{"formula": "BiSb3Se3Te3", "sg": "Pm", "case": "sheet, 3 layers", "xc": "PET-OMat-S+D3(BJ) (machine-learned potential)", "cleavage energy [J m⁻²]": 0.40}
{"formula": "Cd1 Hg1 S2", "sg": "P3m1, No. 156", "case": "As_S (next to 1 Cd and 3 Hg), 1 out of 18", "xc": "PET-OMat-S (machine-learned potential)", "energy of substitution [eV]": 1.22}
{"formula": "Y2ScAlN4", "sg": "R3m", "case": "(11-20) surface, 4.9 Å film", "xc": "PET-OMAD-S (machine-learned potential)", "surface energy [J m⁻²]": 2.45}
{"formula": "Ba1 O6 Sr1 Zr2", "sg": "Fm-3m, No. 225", "xc": "DFT (LDA)", "remark": "doubtful: it includes the strain energy of another functional's geometry", "E_form [eV/atom]": -3.67}
{"formula": "Au2 Sc1(100) slab", "sg": "I4/mmm, No. 139", "case": "8.8 Å thick film", "xc": "DFT-r2SCAN", "work function Φ [eV]": 3.95}
{"formula": "beta-InGaO3", "xc": "DFT-PBEsol", "volume [Å³/atom]": 12.3, "experimental value": "InGaO3 (P63/mmc): volume 11.42 Å³/atom (diffraction)"}
{"formula": "Hf4 Se5 Te3", "sg": "Cm, No. 8", "case": "P_Se (site 3 of 5), 20% P substitution", "xc": "SCAN", "density of states N(E) averaged over approximately E_F ± 0.4 eV [states/eV per atom]": 0.266}
{"formula": "C1 W1 Zr1", "sg": "P3m1, No. 156", "xc": "DFT-PBE", "E_form [eV/atom]": -0.38}